Computed values

* YScWN4 (Pnma), Sn on Sc's site: the study of a defect in HSE06 (with r2SCAN's lattice and size correction) ionisation energy of the Sn donor (E_CBM − ED) from HSE06 0.81 eV, acceptor transition level of the defect above the valence band maximum (HSE06) 2.35 eV, deepest defect energy level above the VBM or below the CBM, whichever is closer (DFT-HSE06) 0.81 eV
* potassium molybdenum oxide (K24Mo11O45) (P1): r²SCAN shear modulus 10 GPa, E-modulus 26 GPa
* tantalum(III) nitride (P63/mmc): r²SCAN calculated density 15.15 g/cc, formation energy with respect to competing phases 54 meV per atom, cohesive energy 7.68 eV atom⁻¹, density of states at the Fermi level 0.07 per eV per atom; vs experiment: TaN (hexagonal, P-62m): cohesive energy = 7.8 eV per atom (atomization enthalpy at 298 K, thermochemical cycle); TaN (phase not stated): density = 13.8 g/cm³ (given as specific gravity)
* Al8CrW11O48 (P2): r²SCAN mean atomic volume 15 Å^3/atom
* lithium lutetium silver oxide (LiLu2AgO4) (P2/m): r2SCAN+rVV10 formation energy from the elements -2.8 eV atom⁻¹
* beta-AuSe (C2/m): r2SCAN+rVV10 calculated energy gap 0.0 eV; vs experiment: band gap = 0.6 eV (α, bulk)
* BaBe(PO4)F (P21/c): r²SCAN magnetic moment 0.0 μB/atom
* yttrium magnesium silicide (Y4Mg3Si2) (Amm2), (001) face: r²SCAN specific surface energy 0.9 J m-2
* TaMoCN (Pmm2), rich: C: r²SCAN surface energy of the easiest face's energetically favored termination at the upper limit of the C chemical potential 3.15 J m-2, Φ (lowest-energy face, lowest-energy termination, C-rich limit) 4.36 eV
* lutetium titanium silicide (LuTiSi) (P4/nmm): PBEsol mean atomic volume 19 Å^3/atom
* titanium nickel germanide (Ti9Ni7Ge8) (Pm): r²SCAN shear modulus 79 GPa, E-modulus 203 GPa
* Mg3BeAl4Si4C9 (Cmcm): DD-r2SCANH bandgap difference (lowest direct − fundamental, DD-r2SCANH) 0.50 eV
* bismuth ruthenium oxide (Bi5Ru2O12) (C2/m): r²SCAN bulk elastic modulus 118 GPa
* nickel iridium phosphide (NiIrP6) (C2/m), He interstitial (He_i): r²SCAN single-atom helium binding energy in the host -0.14 eV, excess volume of the cell with one added He atom over the pristine cell 0.7 Å³, difference in total cell magnetic moment (with minus without one interstitial He atom) 0.04 μB
* MoNiPt (Pmmn): r²SCAN shear modulus 114 GPa, E-modulus 300 GPa
* potassium cobalt oxide (KCoO) (I4/mmm): r²SCAN calculated energy gap 1.0 eV
* Hg2CdS3 (Cc): r2SCAN+rVV10 formation energy from the elements -0.4 eV atom⁻¹
* perovskite calcium titanium trioxide (Pnma): HSE06 mean atomic volume 11 Å^3/atom; vs experiment: volume = 11.18 Å³/atom (diffraction)
* cadmium beryllium selenide (CdBeSe2) (Pna21): r²SCAN r2SCAN-calculated ε_inf 6.07
* calcium praseodymium aluminum oxide (CaPrAlO4) (I4mm): HSE06 (remark: 4f levels left out) calculated energy gap 4.5 eV
* (123)-oriented intermetallic Fe5Al6 surface (Immm): r²SCAN WF 4.6 eV
* gallium arsenide (Ga5As4) (I-4m2), (001) face: r2SCAN+rVV10 specific surface energy 0.9 J m-2
* nickel aluminum oxide (NiAlO2) (R-3m), (01-12) face, non-spin-polarized: LDA WF 4.8 eV
* Sc7TiP8 (Fm-3m): r²SCAN magnetic moment 0.0 μB/atom